Simulation summary

Within PBE+D3(BJ), Bi8Te9 (R-3m) (under uniaxial strain of +1.5% in the [11-20] direction) is found to have a unit cell dimension c of 101.5 angstrom, a crystallographic density Dx of 8.129 g/cm³, a mean nearest-neighbor separation of 3.099 angstrom, a smallest first-neighbour distance of bismuth of 3.053 angstrom, a distance from Bi to its farthest first-shell neighbor of 3.257 angstrom and a strain averaged over the two transverse directions of -0.509 %. Measurements on unstrained Bi8Te9 (R-3m) find a = 4.41, c = 103 Å (diffraction).

Within PBE, Si6Ge5Sn (Cm) is found to have a cell parameter a of 20.85 angstrom, a lattice parameter b of 4.024 angstrom, a unit cell dimension c of 6.963 angstrom, a crystallographic density Dx of 3.921 g/cm³, a mean nearest-neighbor separation of 2.414 angstrom and a β (conventional cell) of 109.4 deg.

ZnMg3O4 (Imm2) was studied in PBE, where its formation enthalpy equals -2.37 eV/atom.

Within PBE, Ni5PdPt3Fe3 (Pm) is found to have a formation enthalpy of -0.13 eV/atom.

Ru2PS2Br (P2_1) was studied in PET-MAD-S 1.6 (machine-learned potential), where its formation enthalpy equals -0.51 eV/atom.

A two-dimensional structure of Mo3WSSe7 (biaxially strained in plane by -2%) was studied in LAK, where its harmonic average of the effective mass of holes over crystal directions equals 0.586 m_e, its E_strained − E_unstrained equals 12.40 meV atom⁻¹ and its average in-plane stress (tensile positive) equals -3.108 N/m.

Within HSE06, a two-dimensional structure of GaInTe2 is found to have an electron affinity χ of 3.82 eV.

Within r2SCAN, SiO2 (P6222) (+1% uniaxial strain along [0001]) (remark: doubtful) is found to have a harmonic average of the effective mass of holes over crystal directions of 2.599 m_e.

GeSi2 (Cm) was studied in PBEsol, where its cell parameter a equals 16.99 angstrom, its lattice parameter b equals 3.903 angstrom, its unit cell dimension c equals 7.801 angstrom, its crystallographic density Dx equals 3.398 g/cm³, its mean nearest-neighbor separation equals 2.375 angstrom and its β (conventional cell) equals 103.2 deg.

Nb2Zr2HfN5 (I4mm) (at 5 gigapascals) was studied in PBE, where its density of states N(E) averaged over approximately EF ± 0.2 eV equals 0.339 states/eV per atom.

Ga2AlN3 (P3m1) was studied in GW (G0W0@PBE), where its calculated electronic band gap equals 3.63 eV. In experiments on Ga2AlN3 (alloy, P63mc), the band gap is 4.09 eV (film, photoluminescence peak).

Within PBE, Sn2CuAu (Pnnm) (under uniaxial strain of -1% in the [001] direction) is found to have a distance from Au to its farthest first-shell neighbor of 2.865 angstrom and a strain averaged over the two transverse directions of 0.404 %.

Within PBEsol, In2GaAlS6 (P-6m2) (at 4 GPa) is found to have a calculated direct band gap of 0.648 eV.

Within PBE, antifluorite Rb2S (Fm-3m) (-3% biaxial strain in the (001) plane, other dimensions held) (remark: without LO-TO splitting) is found to have a highest optical phonon frequency at Γ of 157 cm-1.

Bi2LaCaO6 (Fm-3m) was studied in MACE-MPA-0 (machine-learned potential), where its lowest zone-centre optic mode frequency (negative when imaginary) equals -292.1 cm-1.

Within LDA, CuSn3O4 (P4mm) (remark: doubtful: it includes the strain energy of another functional's geometry) is found to have a formation enthalpy of -1.25 eV/atom.

Zn3SSeTe (P3m1) was studied in PBE, where its harmonic average of the effective mass of holes over crystal directions equals 0.207 m_e, its modulus of rigidity (Hill average) equals 26.22 GPa, its Young's modulus (Voigt–Reuss–Hill average) equals 67.69 GPa, its elastic stiffness coefficient c11 equals 93.80 GPa and its elastic stiffness coefficient c12 equals 35.33 GPa.

rhombohedral Sb (R-3m) ((0001) in-plane biaxial strain of -1%) was studied in PBE, where its relative change in the (0001) interplanar spacing equals 1.229 %.

Within r2SCAN, Zr3HfSi4S4 (I4mm) is found to have an atomic volume of 17.0 Å^3/atom.

Rb3Co2ZnF9 (Cm) was studied in PBE+U, where its atomic volume equals 15.3 Å^3/atom.

AlInZnO4 (Imma) was studied in LAK (remark: doubtful: it includes the strain energy of another functional's geometry), where its formation enthalpy equals -2.36 eV/atom.

Within LDA, Cu2RbKO3 (R-3m) (in the unit cell of KRbSn2O3) is found to have a calculated electronic band gap of 0.00 eV.

Within PET-MAD-S 1.6 (machine-learned potential), Cs2TiGe3O9 (P63/m) (+0.75% biaxial strain in the (0001) plane) is found to have an atomic volume of 15.9 Å^3/atom. In experiments on unstrained Cs2TiGe3O9 (P63/m), the volume is 15.46 Å³/atom (diffraction).

FeCoNiPt (P4/mmm) was studied in rSCAN (remark: doubtful: it includes the strain energy of another functional's geometry), where its formation enthalpy equals -0.14 eV/atom.

Within HSE06@PBE, a sheet of CdBr2 (on the lattice of HgBr2) is found to have a calculated direct band gap of 4.288 eV.

Co2HfSi2 (I4/mmm) was studied in PBE, where its formation enthalpy equals -0.76 eV/atom.

Within PW91, BaSnHf2O6 (P4/mmm) (remark: doubtful) is found to have an electron effective mass of 0.85 m_e.

Within PBEsol, D0a Ni3Mo (in the unit cell of TaNi3) is found to have a density of states N(E) averaged over approximately EF ± 0.2 eV of 0.856 states/eV per atom.

Within PET-OMAD-S+D3(BJ) (machine-learned potential), MoWS2Se2 (P-6m2) is found to have a modulus of rigidity (Hill average) of 51.74 GPa, a Young's modulus (Voigt–Reuss–Hill average) of 127.5 GPa, an elastic stiffness coefficient c11 of 228.9 GPa, an elastic stiffness coefficient c12 of 57.86 GPa, an elastic stiffness coefficient c13 of 24.98 GPa and an elastic stiffness coefficient c33 of 103.3 GPa.

NiCo2Si6 (I4/mmm) was studied in SevenNet-0 (machine-learned potential), where its formation enthalpy equals -0.45 eV/atom.

Al3NPAs (P3m1) (under uniaxial strain of -0.75% in the [0001] direction) was studied in HSE03, where its calculated electronic band gap equals 0.00 eV.

Within HSE06, SnVSe4 (P-3m1) (under uniaxial strain of +1.5% in the [11-20] direction) is found to have a calculated electronic band gap of 0.00 eV.